DFT results

Formula & Symmetry & Case & Method & Remark & E$_{f}$ [eV/atom] & observed \\
\hline
LaPdNiSb2 & P4/nmm & - & BEEF-vdW & doubtful: it includes the strain energy of another functional's geometry & -0.79 & - \\
LiMoOsAl & F-43m, #216 & - & r²SCAN+SOC & - & -0.33 & - \\
Ba$_{2}$In$_{2}$Bi$_{2}$P & C2/m, #12 & - & vdW-DF3-opt2 & doubtful: it includes the strain energy of another functional's geometry & -0.64 & - \\
CuAl5 & Pmmm & - & HSE06 & doubtful: it includes the strain energy of another functional's geometry & -0.02 & - \\
barium thioaluminate & I422, #97 & - & LDA & doubtful: it includes the strain energy of another functional's geometry & -1.58 & - \\
Hf$_{2}$VS$_{4}$Se$_{2}$ & C2/m, #12 & 2D slab, 1L & HSE06+D3(BJ) & doubtful: it includes the strain energy of another functional's geometry & -1.34 & - \\
Sc2TiO5 & Cmcm & - & r2SCAN & - & -3.69 & - \\
Al$_{3}$B$_{2}$P$_{4}$As & Cm, #8 & - & r²SCAN-L & doubtful: it includes the strain energy of another functional's geometry & -0.39 & - \\
FeCo$_{2}$Pt$_{5}$Ni$_{2}$ & P2/m, #10 & - & r2SCAN & - & -0.19 & - \\
Ti$_{2}$ZnGe$_{3}$ & Amm2, #38 & - & SG4 & doubtful: it includes the strain energy of another functional's geometry & -0.52 & - \\
Zr$_{8}$Ir$_{5}$RhCo$_{2}$ & Cm, #8 & - & r2SCAN & - & -0.76 & - \\
Ti$_{2}$MoCo$_{3}$Si$_{3}$ & Amm2, #38 & - & PET-OMat-S (machine-learned potential) & - & -0.68 & - \\
ordered In$_{3}$Se$_{1.5}$S$_{2.5}$ & Cm, #8 & - & PBEsol & - & -0.50 & - \\
Zr$_{2}$VGe$_{6}$ & C222, #21 & - & SG4 & - & -0.55 & - \\
K$_{2}$MgZrSe$_{2}$S$_{2}$ & P2/m, #10 & - & PBEsol & - & -1.41 & - \\
ordered Hf$_{2.5}$Zr$_{0.5}$Cu$_{5}$ & I4mm, #107 & - & PBEsol & - & -0.13 & - \\
YNiAlGa & Cmc21 & - & MACE-MPA-0 (machine-learned potential) & - & -0.65 & - \\
ordered W$_{0.5}$Mo$_{0.5}$Si & P4mm, #99 & - & r2SCAN & - & -0.30 & - \\
ordered SrHf$_{0.5}$Zr$_{0.5}$O$_{3}$ & I4/m, #87 & - & MACE-MPA-0 (machine-learned potential) & - & -3.47 & - \\
Ti$_{4}$GaN$_{2}$ & Cmcm, #63 & - & PBEsol & - & -1.38 & - \\
arsenic pentasulfide & C2/c, #15 & - & PET-MAD-S 1.6+D3(BJ) (machine-learned potential) & - & -0.16 & As2S5 (amorphous): formation enthalpy = -146 kJ/mol, or -0.216 eV/atom (298.15 K) \\
PdRh4Pt3Ag4 & Cm & - & MACE-MPA-0 (machine-learned potential) & - & 0.08 & - \\
Ba$_{4}$O$_{3}$ & P-43m, #215 & - & N12 & - & -2.03 & - \\
CaGeO3 wollastonite & P-1 & - & r²SCAN+D3(BJ)-ATM & - & -2.55 & formation enthalpy = -1280 kJ/mol (298 K, thermochemical tables) \\